hexagonal Zn2CuSr2Sb3 in P6_3/mmc, at 1.5 GPa by GAM -> volume 28 Å³/atom
trigonal ordered Hg0.5Zn0.5Te in P3m1 by r2SCAN -> volume 32 Å³/atom
rhombohedral ordered Al0.2In0.8Sb0.6As0.4 in R3m by PET-OMat-S (machine-learned potential) -> volume 32 Å³/atom
monoclinic In2Ag6Au3 in C2/m by r2SCAN+rVV10 -> volume 18 Å³/atom
triclinic TiAg2K2S4 in P1 by r2SCAN -> volume 25 Å³/atom
tetragonal UAsTe in P4/nmm, +3% isotropic strain within the (001) plane by HISS (remark: doubtful: the run may have ended in a false, metastable or unconverged electronic or spin state) -> volume 26 Å³/atom; vs measured: unstrained UAsTe (P4/nmm): volume = 25.36 Å³/atom (diffraction)
triclinic Cu3Te6BrCl2 in P1 by HSE06 -> volume 27 Å³/atom
rhombohedral Pb4SnSe5 in R-3m, ε_[1-100] = -1.2%, uniaxial by PET-MAD-S 1.6 (machine-learned potential) -> volume 29 Å³/atom
monoclinic SnGa2ZnN4 in Pm by PBEsol -> volume 12 Å³/atom
hexagonal Co6FeGe in P-6m2 by r2SCAN -> volume 11 Å³/atom
CrVO4-type aluminium phosphate by r2SCAN -> volume 10 Å³/atom; vs measured: AlPO4 (P3121): volume = 12.86 Å³/atom (diffraction)
SiZrTi2O8 in P422 by PBEsol -> volume 10 Å³/atom
triclinic Ni5Rh4Co2 in P-1 by MACE-MPA-0 (machine-learned potential) -> volume 12 Å³/atom
tetragonal CuSbN2 in I-42d by PBEsol+D3 -> volume 13 Å³/atom
monoclinic Ga4La5 in C2/m by r2SCAN -> volume 29 Å³/atom
B2 PdMn, -1% isotropic strain within the (111) plane by PBEsol (remark: not the ground state) -> volume 14 Å³/atom; vs measured: unstrained PdMn (Pm-3m): volume = 15.63 Å³/atom (diffraction)
orthorhombic silver indium telluride in Pmn2_1 by r2SCAN -> volume 34 Å³/atom; vs measured: AgInTe2 (I-42d): volume = 33.02 Å³/atom (diffraction)
cubic RhCaAs in P2_13, at 6 GPa by PET-OMAD-S (machine-learned potential) -> volume 20 Å³/atom
cubic PbPtSr in P2_13, +3% isotropic strain within the (001) plane by PET-OMAD-S (machine-learned potential) -> volume 30 Å³/atom
tetragonal CuCo4 in I4/m by r2SCAN -> volume 11 Å³/atom
Mo2Co5Ni in Amm2 by PBEsol -> volume 11 Å³/atom
orthorhombic TaNiBa4O8 in Cmmm by r2SCAN -> volume 15 Å³/atom
monoclinic PbHgSSe in P2/m, at 1.5 GPa by r2SCAN -> volume 25 Å³/atom
monoclinic CaSF6 in C2/m by r2SCAN -> volume 15 Å³/atom